B1WC gives MgCdGe$_2$P$_3$As in P1 (+3% strain applied along the [010] axis) a calculated minimum direct band gap of 1.772 eV.
HSE06 gives Sr$_2$SH$_2$ in I4/mmm (using the Ba$_2$SH$_2$ cell parameters) a calculated minimum direct band gap of 3.212 eV.
r²SCAN-L predicts that Ba2HfS2Te2 in I4/mmm has a calculated minimum direct band gap of 0.526 eV.
HISS gives CSe$_2$ (carbon diselenide) in Cmce (under an applied pressure of 4.5 GPa) a calculated minimum direct band gap of 2.174 eV.
HSE12s+SOC gives BaAs$_3$ in C2/m (biaxially strained by +1.6% in the (001) plane) (remark: doubtful) a calculated minimum direct band gap of 0.224 eV.
rVV10 gives Cu2SnCl6 in R3 (+3% biaxial strain in the (0001) plane, other dimensions held) a calculated minimum direct band gap of 0.310 eV.
TASK gives CsPbBiBr$_6$ in P312 (using the CsPbBiCl$_6$ cell parameters) a calculated minimum direct band gap of 4.220 eV.
HISS+SOC predicts that AuInTe$_2$ in I$\bar{4}$2d (remark: doubtful: the gap is so narrow that the bands may be crossed or inverted) has a calculated minimum direct band gap of 0.059 eV.
HSE06 gives Rb$_2$TiCl$_4$Br$_2$ in I4/mmm (biaxially strained by +2.4% in the (001) plane) a calculated minimum direct band gap of 3.104 eV.
HSE06 gives Hg4Zn2S3Se3 in P3m1 (-2.25% biaxial strain in the (0001) plane, other dimensions held) a calculated minimum direct band gap of 0.432 eV, a strain energy per atom of 10.67 meV atom⁻¹ and an average in-plane stress (tensile positive) of -3.101 GPa.
TPSS gives Mg$_2$Cd$_3$Se$_5$ in I$\bar{4}$m2 a calculated minimum direct band gap of 1.479 eV.
LDA gives Zn$_4$S$_3$Se in Pmn2$_1$ a calculated minimum direct band gap of 1.763 eV.
SCAN0 gives HfZrO4 in P-4m2 (+3% shear strain between [001] and [110]) a calculated minimum direct band gap of 7.186 eV.
GW (G0W0 from HSE06) predicts that KCuF2 in R-3m has a calculated minimum direct band gap of 6.566 eV.
HSE06+D3 predicts that 1T-PtS2 in P-3m1 (+3% biaxial strain in the (10-10) plane, other dimensions held) has a calculated minimum direct band gap of 1.726 eV.
HSE06 gives GeSi$_2$ in Imma (-0.5% strain applied along the [010] axis) a calculated minimum direct band gap of 1.558 eV.
vdW-DF-cx gives Ba2ScTaO6 in P4/mmm a calculated minimum direct band gap of 2.960 eV. In the lab, Ba2ScTaO6 (Fm-3m) shows a band gap of 4.66 eV (powder, diffuse reflectance).
sX-LDA gives Ba$_2$SrAl$_2$As$_4$ in C2/m a calculated minimum direct band gap of 0.582 eV.
HSE06 gives rutile stannic oxide in P4$_2$/mnm a calculated minimum direct band gap of 2.861 eV. Experimentally, it has a band gap of 3.5 eV (approximate).
B3PW91 gives Mg$_2$Cd$_3$Se$_2$Te$_3$ in Imm2 (under an applied pressure of 2 GPa) a calculated minimum direct band gap of 2.351 eV.
RS-DDH gives TiSi3C4 in R3m (at 16 GPa) a calculated minimum direct band gap of 2.295 eV.
AM05 gives GeSi$_3$O$_8$ in P$\bar{4}$ a calculated minimum direct band gap of 5.058 eV.
r2SCAN gives CaO$_2$ (calcium dioxide) in Immm (biaxially strained by -0.75% in the (100) plane) a calculated minimum direct band gap of 2.966 eV.
HISS gives Cu2GeS2Se in Imm2 (+1% biaxial strain in the (001) plane) (remark: doubtful) a calculated minimum direct band gap of 1.186 eV.